{"formula": "PbZr3", "sg": "P63/mmc", "xc": "DFT (r2SCAN)", "atomic volume [Å3/atom]": 22.9}
{"formula": "MnP-type PtSi", "xc": "HSEsol", "atomic volume [Å3/atom]": 14.6, "experiment": "volume = 14.95 Å³/atom (diffraction)"}
{"formula": "orthorhombic TiNiSi", "sg": "Pnma", "xc": "DFT-PBEsol", "atomic volume [Å3/atom]": 12.8, "experiment": "volume = 13.19 Å³/atom (diffraction)"}
{"formula": "ordered Ca2Pt2Zn0.5Cd0.5", "sg": "Pmmm", "case": "1/1 superlattice", "xc": "hybrid DFT (HSE06)", "atomic volume [Å3/atom]": 21.9}
{"formula": "WTaAs2", "sg": "P21/c", "case": "2/2 superlattice", "xc": "DFT-PBEsol", "atomic volume [Å3/atom]": 16.7}
{"formula": "AuNi4", "sg": "Immm", "xc": "EAM (force field)", "atomic volume [Å3/atom]": 12.2}
{"formula": "IrFeRh6", "sg": "P-3m1", "case": "2/2 superlattice", "xc": "DFT-PBEsol", "atomic volume [Å3/atom]": 13.4}
{"formula": "CuBaSeF", "sg": "P4/nmm", "xc": "DFT-PBEsol", "atomic volume [Å3/atom]": 19.6}